{"formula": "orthorhombic AlInB₂P₄", "sg": "No. 25", "xc": "DFT (r2SCAN)", "lattice constant a [Å]": 3.536, "lattice constant b [Å]": 7.081, "lattice constant c [Å]": 5.382, "density [g/cm³]": 3.541, "mean distance to the nearest neighbour [Å]": 2.147}
{"formula": "RbLiTlSb", "sg": "R3m", "xc": "PET-OMat-S (machine-learned potential)", "volume [Å³ per atom]": 35.7}
{"formula": "K2TeBr4I2", "sg": "I4/m", "xc": "DFT-PBEsol", "bulk modulus [GPa]": 11}
{"formula": "tetragonal Li₂ClI", "sg": "No. 122", "case": "under biaxial strain of -1.5% in the (001) plane", "xc": "DFT (r2SCAN)", "lowest optical phonon at the zone centre (negative if imaginary) [cm⁻¹]": 58.05, "mean electronic relative permittivity": 2.825, "long-wavelength refractive index (mean over directions)": 1.681, "birefringence (extraordinary less ordinary index)": 0.010}
{"formula": "rhombohedral Mo₃S₅Se", "sg": "No. 146", "xc": "vdW-DF2", "mean electron effective mass [electron masses]": 1.33}
{"formula": "trigonal RbCs₂I₃", "sg": "No. 164", "xc": "hybrid DFT (HSE06)", "calculated smallest direct gap [eV]": 4.816}
{"formula": "rhombohedral NiB₄", "sg": "No. 166", "case": "under biaxial strain of +1% in the (0001) plane", "xc": "DFT (r2SCAN)", "volume [Å³ per atom]": 7.4}
{"formula": "trigonal Ru₄S₃OCl₄", "sg": "No. 156", "xc": "r2SCAN+rVV10", "net magnetic moment [μB per atom]": 0.20}
{"formula": "cubic boron phosphide", "measured": "static permittivity 11", "xc": "r2SCAN+D3(BJ)-ATM", "static dielectric constant": 8.8}
{"formula": "cubic CoTiCrSi", "sg": "No. 216", "xc": "DFT-PBEsol", "bulk modulus [GPa]": 220}
{"formula": "hexagonal Al₃Ir₂Y", "sg": "No. 191", "xc": "DFT-PBEsol", "volume [Å³ per atom]": 16.9}
{"formula": "Sr2Se3", "sg": "I41md", "case": "at 3 GPa", "xc": "DFT (r2SCAN)", "calculated band gap [eV]": 0.55}
{"formula": "monoclinic NbAu₃Se₂STe", "sg": "No. 8", "xc": "HISS", "volume [Å³ per atom]": 28.2}
{"formula": "hexagonal Zn₂Nb", "sg": "No. 191", "xc": "hybrid DFT (HSE06)", "formation energy [eV per atom]": -0.04}
{"formula": "Li2Ge4Sb5As", "sg": "Cm", "xc": "DFT (r2SCAN)", "density of states within about 0.4 eV of the Fermi level [states/eV per atom]": 0.103}
{"formula": "HfSe2", "sg": "P21/c", "measured": "HfSe2 (P-3m1): density 7.46 g/cm³", "xc": "DFT (r2SCAN)", "density [g/cm³]": 7.987, "mean distance to the nearest neighbour [Å]": 2.663, "lattice constant a [Å]": 6.389, "lattice constant b [Å]": 6.683, "lattice constant c [Å]": 6.632, "β of the conventional cell [°]": 98.91}
{"formula": "RhRu3", "sg": "P63/mmc", "xc": "DFT-PBEsol", "remark": "doubtful", "density of states within about 0.2 eV of the Fermi level [states/eV per atom]": 0.924}
{"formula": "cubic YRa₂PO₆", "sg": "No. 225", "xc": "PET-MAD-S 1.6 (machine-learned potential)", "lowest optical phonon at the zone centre (negative if imaginary) [cm⁻¹]": 115.8}
{"formula": "cubic zirconium(IV) nitride", "xc": "GAM", "lowest optical phonon at the zone centre (negative if imaginary) [cm⁻¹]": 107.0}
{"formula": "SrB2C2", "sg": "I4/mcm", "xc": "DFT-PBEsol", "bulk modulus [GPa]": 134}
{"formula": "tetragonal Ru₂CaSiP", "sg": "No. 107", "xc": "DFT-PBEsol", "remark": "without LO-TO splitting", "highest zone-center phonon frequency [cm⁻¹]": 387}
{"formula": "hexagonal InCu₆Ag", "sg": "No. 187", "xc": "DFT-PBEsol", "remark": "without LO-TO splitting", "highest zone-center phonon frequency [cm⁻¹]": 227}
{"formula": "monoclinic CdAg₂GeSe₃Te", "sg": "No. 8", "xc": "hybrid DFT (HSE06)", "volume [Å³ per atom]": 28.0}
{"formula": "monoclinic Sn₄Sr₂Te₅S", "sg": "No. 12", "xc": "hybrid DFT (HSE06)", "remark": "without LO-TO splitting", "highest zone-center phonon frequency [cm⁻¹]": 221}